{"formula": "rock salt rubidium iodide", "sg": "Fm3̄m", "xc": "GGA-PBE", "lattice parameter along the a axis [Å]": 7.490, "experiment": "a = 7.341 Å (rock-salt)"}
{"formula": "TaMn₂ Laves phase", "xc": "SCAN", "formation enthalpy [eV per atom]": -0.1, "experiment": "formation enthalpy -43.51 kJ/mol (C14 Laves, MgZn2-type, high-temperature direct synthesis calorimetry)"}